{"formula": "K₂Pt(CN)₄I₂", "sg": "P2₁/c, No. 14", "xc": "r²SCAN", "calculated band gap [eV]": 1.56}
{"formula": "Sm-type gadolinium", "xc": "r²SCAN", "density of states at the Fermi level [per eV per atom]": 0.75}
{"formula": "C₆H₅F₃N₂OS", "sg": "Pnma, No. 62", "xc": "HSE", "calculated direct gap Eg^dir [eV]": 3.80, "calculated band gap including spin-orbit coupling [eV]": 3.80}
{"formula": "KCdBr₂F", "sg": "P2₁/m, No. 11", "xc": "r2SCAN + SOC", "valence-band spin splitting Δv [meV]": 0.00, "valence-band linear Rashba/Dresselhaus spin-splitting coefficient [eV Å]": 0.00, "conduction-electron spin splitting [meV]": 0.00, "spin-splitting parameter α of the conduction band [eV Å]": 0.00}
{"formula": "V2Si4O11", "sg": "P-1", "xc": "r2SCAN+U", "average Bader volume per V atom [Å3]": 8.8, "average Bader volume per Si atom [Å3]": 2.7, "average Bader volume per O atom [Å3]": 15.2}
{"formula": "TlCeAlSe₄", "sg": "P2₁/m, No. 11", "xc": "r2SCAN+rVV10", "average Bader volume per Tl atom [Å3]": 30.7, "average Bader volume per Ce atom [Å3]": 19.9, "average Bader volume per Al atom [Å3]": 5.7, "average Bader volume per Se atom [Å3]": 33.9}
{"formula": "norbergite-type Fe₃BO₆", "xc": "r2SCAN+U", "Néel temperature [K]": 419, "mean-field transition temperature TMF [K]": 761, "Curie–Weiss temperature [K]": -891, "magnon band width [meV]": 110, "largest spin-wave velocity [km/s]": 14, "minimum spin-wave velocity [km/s]": 6.6, "experiment": "Néel temperature = 508 K"}
{"formula": "Bi₅Ga₃Cl₁₂", "sg": "R-3c, No. 167", "xc": "r2SCAN+rVV10", "⟨q_Bader⟩(Bi) [e]": 0.48, "⟨q_Bader⟩(Ga) [e]": 1.65, "⟨q_Bader⟩(Cl) [e]": -0.61}
{"formula": "Ba2MgGe2O7", "sg": "P-421m", "xc": "r2SCAN shifted to the HSE06 gap", "direct absorption onset at α = 1 μm⁻¹ [eV]": 5.71, "calculated absorption onset relative to the band gap [eV]": 0.19, "direct absorption onset at α = 10 μm⁻¹ [eV]": 6.39, "linear absorption coefficient (direct transitions, 589 nm) [per μm]": 0.00, "ideal PCE at 0.5 μm absorber thickness (direct transitions only) [%]": 0.0}
{"formula": "CoSb₂O₃Cl₂", "sg": "P-1, No. 2", "xc": "r2SCAN+U+rVV10", "minimum antimony–oxygen bond distance d_min [Å]": 1.99, "minimum cobalt–oxygen bond distance d_min [Å]": 2.00, "minimum cobalt–chlorine bond distance d_min [Å]": 2.39}
{"formula": "vanadium pentoxide", "sg": "P2₁/c, No. 14", "xc": "r2SCAN + SOC", "valence-band spin splitting Δv [meV]": 0.00, "valence-band linear Rashba/Dresselhaus spin-splitting coefficient [eV Å]": 0.00, "conduction-electron spin splitting [meV]": 0.00, "spin-splitting parameter α of the conduction band [eV Å]": 0.00}
{"formula": "CsAgO", "sg": "I4/mmm, No. 139", "xc": "HSE", "calculated direct gap Eg^dir [eV]": 2.74, "calculated band gap including spin-orbit coupling [eV]": 2.73}